formula; symmetry; case; method; remark; result; lab value
CdSb (cadmium antimonide); Pbca; -; r2SCAN; -; formation enthalpy -0.1 eV atom⁻¹; formation enthalpy -14.4 kJ/mol (298 K)
orthorhombic lanthanum scandate; Pnma; -; BLYP; -; formation enthalpy -3.7 eV atom⁻¹; -
rock-salt nickel oxide; -; -; r2SCAN+rVV10; -; cohesive energy 5.09 eV atom⁻¹; cohesive energy 219 kcal/mol
iridarsenite (iridium diarsenide); P2_1/c; -; PBEsol; -; formation enthalpy -0.5 eV atom⁻¹; -
NaCaB5O6(OH)6·5H2O; P-1; -; rVV10; -; "lattice constant a 6.628 Å; unit-cell edge length b 8.711 Å; unit-cell edge length c 12.801 Å; lattice angle α 105.26 °; β angle 90.68 °; interaxial angle gamma 108.14 °"; -
chalcopyrite AgInSe2; I-42d; on the r2SCAN+rVV10 structure; HSE06; -; calculated min. direct gap 0.93 eV; band gap 1.18 eV
EuB6 (europium hexaboride); Pm-3m; -; revPBE; -; magnetic moment per atom 1.0 μB/atom; net moment 1 μB/atom
Sr4V2O4(Se2O5)(SeO3)4; Fdd2; -; r2SCAN; -; formation enthalpy -1.9 eV atom⁻¹; -
Cs2In2(Te4O10)(TeO3)2; P-1; -; BLYP; -; cell volume per atom 20 Å³/atom; volume 17.95 Å³/atom (298 K, diffraction)
rock-salt manganese(II) oxide; -; -; r2SCAN+U; with HSE06's ε∞; "ω_max(Γ) with LO-TO splitting 543 cm^-1; long-wavelength LO phonon frequency ωLO 543 cm^-1"; zone-centre LO phonon 552 cm⁻¹ (infrared reflectivity oscillator fit)
CaZnOS (calcium zinc oxysulfide); P6_3mc; -; HSE06+D3; -; formation enthalpy -2.1 eV atom⁻¹; -
InSb2S4Cl; C2/m; -; revPBE; it relaxed far from the starting structure; cell volume per atom 34 Å³/atom; volume 24.32 Å³/atom (293 K, diffraction)
Pb2(VO)3(SeO3)5; Pnma; -; BLYP; it relaxed far from the starting structure; formation enthalpy -1.4 eV atom⁻¹; -
Sn2Ta2O7; Fd-3m; -; HSE06; -; formation enthalpy -2.2 eV atom⁻¹; -
BaGd2CuO5 (Gd211); Pnma; -; RPBE; -; formation enthalpy -2.5 eV atom⁻¹; -
rutile chromium dioxide; -; -; MS2; -; magnetic moment per atom 0.7 μB/atom; saturation moment per atom 0.677 μB
α-tungsten hexachloride; -; -; RPBE; it relaxed far from the starting structure; formation enthalpy -0.9 eV atom⁻¹; formation enthalpy -602.5 kJ/mol (298 K)
CuB2O4 (copper metaborate); I-42d; -; BLYP; -; "lattice constant a 11.679 Å; unit-cell edge length c 5.745 Å"; a = 11.484, c = 5.62 Å (diffraction)
RbAuCl4 (rubidium tetrachloroaurate); C2/c; -; RPBE; -; formation enthalpy -1.0 eV atom⁻¹; formation enthalpy -614 kJ/mol (isoperibol solution calorimetry)
Li2EuGeS4; I-42m; -; HSEsol; -; formation enthalpy -1.4 eV atom⁻¹; -
magnesite (magnesium carbonate); -; -; BLYP; of the electrons alone, at long wavelengths; "n 1.65; birefringence magnitude 0.192"; refractive index 1.634 (calcite type, geometric mean of ordinary (twice) and extraordinary indices), size of the birefringence 0.191 (magnesite, at 589 nm)
K2CrO4 (potassium chromate); Pnma; -; PBEsol, harmonic, on the crystal relaxed again in that; -; ω_max(Γ) with LO-TO splitting 977 cm^-1; -
LaCuOS; P4/nmm; -; PBE; -; "lattice constant a 3.994 Å; unit-cell edge length c 8.561 Å"; a = 4, c = 8.53 Å
D022 niobium trialuminide; I4/mmm; -; HSE06; -; formation enthalpy -0.5 eV atom⁻¹; -